Calculated properties

We ran r²SCAN+U+rVV10 on triclinic AgFeO(SeO3) (P-1) and found that its maximum local moment m_max is 3.99 μB, its net magnetization is 0.00 T and its FM stabilisation energy against the most favourable competing order is -185 meV per magnetic atom. We ran r²SCAN on monoclinic NaNi4O8 (C2/m) and found that its maximum local moment m_max is 0.31 μB, its net magnetization is 0.09 T, its absolute DOS spin polarization at E_F is 100 % and its FM stabilisation energy against the most favourable competing order is 4 meV per magnetic atom. When Ba2As (R-3m) is calculated with r²SCAN (remark: the magnetic order is undecided), the maximum local moment m_max is 0.05 μB, the net magnetization is 0.07 T and the absolute DOS spin polarization at E_F is 38 %. When AlRuO4 (P21/c) is calculated with r²SCAN, the maximum local moment m_max is 1.40 μB, the net magnetization is 0.00 T and the FM stabilisation energy against the most favourable competing order is -166 meV per magnetic atom. When monoclinic Ir2SiO7 (P2) is calculated with r²SCAN+rVV10, the maximum local moment m_max is 0.26 μB, the net magnetization is 0.00 T, the absolute DOS spin polarization at E_F is 8 % and the FM stabilisation energy against the most favourable competing order is -12 meV per magnetic atom. We ran r²SCAN on orthorhombic Rb3Fe2GaO6 (P222_1) and found that its maximum local moment m_max is 3.57 μB, its net magnetization is 0.00 T and its FM stabilisation energy against the most favourable competing order is -410 meV per magnetic atom. When monoclinic BiCoMn2O6 (P2/c) is calculated with r²SCAN+U+rVV10, the maximum local moment m_max is 3.38 μB, the net magnetization is 0.77 T and the FM stabilisation energy against the most favourable competing order is -10 meV per magnetic atom. When FeAl2Sb3 (P3m1) is calculated with r²SCAN, the maximum local moment m_max is 3.41 μB, the net magnetization is 0.00 T and the FM stabilisation energy against the most favourable competing order is -195 meV per magnetic atom. We ran r²SCAN+rVV10 on CrRuO5 (P21) and found that its maximum local moment m_max is 1.12 μB, its net magnetization is 0.00 T and its FM stabilisation energy against the most favourable competing order is -84 meV per magnetic atom. We ran r²SCAN+U on cubic bismuth iron oxide (BiFeO3) (P2_13) and found that its maximum local moment m_max is 3.94 μB, its net magnetization is 0.00 T and its FM stabilisation energy against the most favourable competing order is -134 meV per magnetic atom. In the lab, BiFeO3 (R3c) shows a saturation magnetisation of 0.01488 T (film, 298 K, weak ferromagnetism, maximum field 2387 kA/m). In the lab, BiFeO3 (rhombohedrally distorted perovskite, R3c) shows an ordered moment of 4.11 μB (single crystal, for Fe). When K2Fe2O(BO3)2 (P321) is calculated with r²SCAN+U+rVV10, the maximum local moment m_max is 3.70 μB, the net magnetization is 0.00 T and the FM stabilisation energy against the most favourable competing order is -142 meV per magnetic atom. When hexagonal NaV3O6 (P-6) is calculated with r²SCAN (remark: the magnetic order is undecided), the maximum local moment m_max is 1.18 μB, the net magnetization is 0.45 T and the absolute DOS spin polarization at E_F is 100 %. We ran r²SCAN on PdHf2O5 (P-1) (remark: the magnetic order is undecided) and found that its maximum local moment m_max is 0.19 μB, its net magnetization is 0.01 T, its absolute DOS spin polarization at E_F is 57 % and its FM stabilisation energy against the most favourable competing order is 0.0 meV per magnetic atom. We ran r²SCAN on tetragonal MgCo (P4/mmm) and found that its maximum local moment m_max is 2.22 μB, its net magnetization is 0.67 T, its absolute DOS spin polarization at E_F is 27 % and its FM stabilisation energy against the most favourable competing order is 7 meV per magnetic atom. When Cu18Zn2O15 (I41/a) is calculated with r²SCAN+rVV10, the maximum local moment m_max is 0.59 μB, the net magnetization is 0.00 T and the FM stabilisation energy against the most favourable competing order is -20 meV per magnetic atom. We ran r²SCAN+U on monoclinic divanadium trioxide and found that its maximum local moment m_max is 1.46 μB, its net magnetization is 0.00 T and its FM stabilisation energy against the most favourable competing order is -21.6 meV per magnetic atom. When it is measured, the ordered moment is 1.2 μB (for V, at a low temperature, by neutron diffraction, on a powder and single crystals). When rhombohedral Fe9Si (R-3m) is calculated with r²SCAN, the maximum local moment m_max is 2.76 μB, the net magnetization is 2.28 T, the absolute DOS spin polarization at E_F is 36 % and the FM stabilisation energy against the most favourable competing order is 34 meV per magnetic atom. When YRu2O5 (Pnma) is calculated with r²SCAN, the maximum local moment m_max is 0.85 μB, the net magnetization is 0.00 T, the absolute DOS spin polarization at E_F is 0.00 % and the FM stabilisation energy against the most favourable competing order is -7.7 meV per magnetic atom. When orthorhombic Fe5Co2Al7 (Cmmm) is calculated with r²SCAN, the maximum local moment m_max is 2.06 μB, the net magnetization is 0.00 T and the absolute DOS spin polarization at E_F is 0.00 %. When trigonal In2CrO3 (P-3) is calculated with r²SCAN+U (remark: the magnetic order is undecided), the maximum local moment m_max is 2.47 μB, the net magnetization is 0.41 T, the absolute DOS spin polarization at E_F is 4 % and the FM stabilisation energy against the most favourable competing order is 0.0 meV per magnetic atom. We ran r²SCAN+U on triclinic AgCrVO4 (P-1) and found that its maximum local moment m_max is 2.43 μB, its net magnetization is 0.30 T and its FM stabilisation energy against the most favourable competing order is -6 meV per magnetic atom. We ran r²SCAN+rVV10 on orthorhombic PtO(NO3)2 (Cmme) (remark: the magnetic order is undecided) and found that its maximum local moment m_max is 0.19 μB, its net magnetization is 0.00 T, its absolute DOS spin polarization at E_F is 0.00 % and its FM stabilisation energy against the most favourable competing order is 0.0 meV per magnetic atom. When Cu3Zn2O5 (P-4m2) is calculated with r²SCAN, the maximum local moment m_max is 0.60 μB, the net magnetization is 0.00 T and the FM stabilisation energy against the most favourable competing order is -41 meV per magnetic atom. When triclinic Fe2Si4O11 (P-1) is calculated with r²SCAN+U+rVV10, the maximum local moment m_max is 3.66 μB, the net magnetization is 0.00 T and the FM stabilisation energy against the most favourable competing order is -207 meV per magnetic atom. When TaMoFe4 (F-43m) is calculated with r²SCAN, the maximum local moment m_max is 2.53 μB, the net magnetization is 1.43 T, the absolute DOS spin polarization at E_F is 6 % and the FM stabilisation energy against the most favourable competing order is 36 meV per magnetic atom. When rhombohedral BaMn2Cr2F12 (R3m) is calculated with r²SCAN (remark: the magnetic order is undecided), the maximum local moment m_max is 4.11 μB, the net magnetization is 0.72 T and the FM stabilisation energy against the most favourable competing order is 0.0 meV per magnetic atom. We ran r²SCAN on cubic Ni6AlSi (Fm-3m) and found that its maximum local moment m_max is 0.25 μB, its net magnetization is 0.16 T, its absolute DOS spin polarization at E_F is 67 % and its FM stabilisation energy against the most favourable competing order is 9 meV per magnetic atom. When Rb3Cu2O5 (Cmcm) is calculated with r²SCANh (remark: the magnetic order is undecided), the maximum local moment m_max is 0.94 μB, the net magnetization is 0.05 T and the FM stabilisation energy against the most favourable competing order is 0.0 meV per magnetic atom. When triclinic Cu3Sn2O5 (P1) is calculated with r²SCAN+rVV10, the maximum local moment m_max is 0.60 μB, the net magnetization is 0.00 T, the absolute DOS spin polarization at E_F is 0.00 % and the FM stabilisation energy against the most favourable competing order is -58 meV per magnetic atom. When monoclinic Fe2MoO6 (C2) is calculated with r²SCAN+U, the maximum local moment m_max is 3.87 μB and the net magnetization is 0.00 T. When hexagonal Hf6V2Ge (P6_3/mmc) is calculated with r²SCAN, the maximum local moment m_max is 2.25 μB, the net magnetization is 0.00 T, the absolute DOS spin polarization at E_F is 0.00 % and the FM stabilisation energy against the most favourable competing order is -76 meV per magnetic atom. When SrCoMoN3 (P21/c) is calculated with r²SCAN, the maximum local moment m_max is 1.56 μB and the FM stabilisation energy against the most favourable competing order is -59 meV per magnetic atom.